First-principles data

nickel(IV) oxide [Fd3̄m, No. 227] / DFT-LDA / theoretical bandgap energy 1.02 eV
wurtzite beryllium monosulfide / DFT (PBE) / lowest ω_opt(Γ) (< 0 if imaginary) 161.4 cm^-1 / mean electronic dielectric constant ε∞ 5.255
TaBiBa₂O₆ [Pmm2, No. 25] / r2SCANh / theoretical bandgap energy 2.80 eV [experiment: TaBiBa2O6 (R-3): band gap 3.2 eV (film, 40 nm, optical absorption)]
ZnCdO₂ [R3m, No. 160], 8 GPa / PET-OMat-S (machine-learned potential) / mean atomic volume 13.6 Å^3/atom
AlFeLa₂O₆ [P4/mmm, No. 123] / RPBE / density of states within about 0.2 eV of the Fermi energy 0.358 states/eV per atom / spin polarisation near the Fermi level -25.03 % / maximum local spin moment 3.079 μB
Mo₂Ti₅C₃N₄ [Cm, No. 8] / DFT (PBEsol) / cell length a 13.10 Å / b-axis lattice constant 3.003 Å / c-axis lattice parameter 7.395 Å / mass per unit volume 6.433 g cm⁻³ / mean nearest-neighbor separation 2.094 Å / β angle of the conventional unit cell 111.8 °
aluminium nitride [Fm3̄m, No. 225], +2% biaxial (111) strain at constant perpendicular cell length / DFT (PBE) / mean electronic dielectric constant ε∞ 5.194 / direction-averaged n(0) 2.279 / double refraction (ne − no) -0.027 [experiment: unstrained AlN (P63mc): electronic permittivity 4.6, refractive index 2.15 (infrared)]
rock-salt magnesium telluride / HSE06@PBE / theoretical bandgap energy 1.07 eV [experiment: MgTe (zincblende, F-43m): band gap 3.4 eV (direct, low temperature)]
ScMg₄RbAs₄ [P2/m, No. 10], under biaxial strain of +2% in the (001) plane / DFT (PBEsol) / mean atomic volume 23.9 Å^3/atom
Zn₅S₃Te₂ [C2, No. 5], +2% uniaxial strain parallel to [010] / DFT (PBEsol) / cell length a 12.48 Å / b-axis lattice constant 5.748 Å / c-axis lattice parameter 8.833 Å / mass per unit volume 5.015 g cm⁻³ / mean nearest-neighbor separation 2.389 Å / d_min(S–first shell) 2.335 Å
alpha-trilithium hexahydroaluminate / DFT (PBEsol) / lowest ω_opt(Γ) (< 0 if imaginary) 188.4 cm^-1 / mean electronic dielectric constant ε∞ 3.982 / direction-averaged n(0) 1.995 / double refraction (ne − no) -0.040
CrMoN2 [P-3m1], at 4 GPa / DFT (PBE) (remark: doubtful) / density of states within about 0.2 eV of the Fermi energy 0.669 states/eV per atom / average band velocity magnitude at EF 4.434 10⁵ m/s
In₄SbAs₂P [P4̄2m, No. 111] / PET-OMat-S (machine-learned potential) / mean atomic volume 30.5 Å^3/atom
Ni₄SiHf₃ [Pm, No. 6] / PET-OMat-S (machine-learned potential) / polycrystalline shear modulus in the Voigt-Reuss-Hill approximation 38.83 GPa / modulus of elasticity (Hill average) 107.5 GPa / Poisson's ratio (Voigt–Reuss–Hill average) 0.384 / aggregate compressional wave velocity VP 4.322 km s⁻¹ / transverse sound velocity vt of the polycrystalline aggregate 1.876 km s⁻¹ / θD^el 255.7 K
cubic perovskite CaSnO3 [Pm-3m] / DFT-LDA / theoretical bandgap energy 1.63 eV [experiment: CaSnO3 (perovskite, Pnma): optical gap 4.44 eV]
lithium metahafnate [C2/m, No. 12], under biaxial strain of +3% in the (001) plane / DFT (PBEsol) / strain energy per atom 18.16 meV/atom / avg. in-plane stress (+ = tension) 8.538 GPa
Hf₂SeTe₃ [P3m1, No. 156], at the lattice parameters of Mo₂SeTe₃ / r2SCAN+rVV10 / mean nearest-neighbor separation 2.755 Å / mean distance d_avg of the 6 nearest atoms from the Hf site 2.778 Å
Ca₆Sb₃Br₂Cl [P31m, No. 157] / PET-OMAD-S (machine-learned potential) / polycrystalline shear modulus in the Voigt-Reuss-Hill approximation 8.50 GPa / modulus of elasticity (Hill average) 23.31 GPa / single-crystal elastic constant C11 49.24 GPa / single-crystal elastic constant C12 19.67 GPa / single-crystal elastic constant C13 20.35 GPa / single-crystal elastic constant C33 50.51 GPa
Fe₂SrP₄O₁₄ [P1̄, No. 2], +3% biaxial (001) strain at constant perpendicular cell length / rSCAN (remark: not the ground state) / total magnetic moment per atom 0.48 μB/atom
Al₂PAs [P4̄m2, No. 115] / DFT (PBEsol) / cell length a 3.944 Å / c-axis lattice parameter 11.14 Å / mass per unit volume 3.064 g cm⁻³ / mean nearest-neighbor separation 2.407 Å
ReTiGe [P6̄2m, No. 189], -1% uniaxial strain parallel to [112̄0] / r2SCAN meta-GGA (remark: doubtful: the k-mesh, or the interpolation on it, may be too coarse) / density of states within about 0.2 eV of the Fermi energy 0.219 states/eV per atom
elpasolite dipotassium sodium aluminum hexafluoride, +1.5% biaxial (111) strain at constant perpendicular cell length / DFT (PBE) / lowest ω_opt(Γ) (< 0 if imaginary) 38.15 cm^-1 / mean electronic dielectric constant ε∞ 1.949 / direction-averaged n(0) 1.396 / double refraction (ne − no) 0.000 [experiment: unstrained K2NaAlF6 (Fm-3m): refractive index 1.376 (at 589 nm)]
MoTa [Cmmm, No. 65] / DFT (PBEsol) / density of states within about 0.2 eV of the Fermi energy 0.678 states/eV per atom / average band velocity magnitude at EF 6.867 10⁵ m/s
SnMgO₂ [P2₁/m, No. 11], -1% uniaxial strain parallel to [010] / r2SCAN0 / theoretical lowest direct bandgap 3.966 eV